DFT results

1. tetragonal CsMgBi (P4/nmm, No. 129): DFT-HSE06 calculated E_g^dir 1.23 eV
2. orthorhombic GeV₂O₆ (Pnnm, No. 58): DFT-r2SCAN calculated E_g^dir 0.57 eV
3. trigonal LaLuO₃ (P3m1, No. 156): DFT-HSE06 calculated E_g^dir 5.94 eV, ρ_calc 8.22 g/cm3 [experimental value: LaLuO3 (Pnma): optical gap 5.6 eV (at an unstated temperature, on a single crystal)]
4. rhombohedral La₂MgMnO₆ (R-3, No. 148): r2SCAN+U calculated E_g^dir 3.06 eV
5. tetragonal K₂PtBr₄ (P4/mmm, No. 123): HSE06+D3 calculated E_g^dir 2.80 eV, ρ_calc 4.45 g/cm3, E_compound − E_competing phases 18 meV/atom
6. monoclinic Ti₂SiO₆ (C2, No. 5): DFT-HSE06 calculated E_g^dir 5.79 eV, ρ_calc 1.97 g/cm3, E_compound − E_competing phases 87 meV/atom
7. Mg2V2O5 (C2/m): DFT-HSE06 calculated E_g^dir 1.99 eV
8. orthorhombic Sr₂CaGeH₂ (Cmcm, No. 63): r2SCANh calculated E_g^dir 1.10 eV, ρ_calc 3.37 g/cm3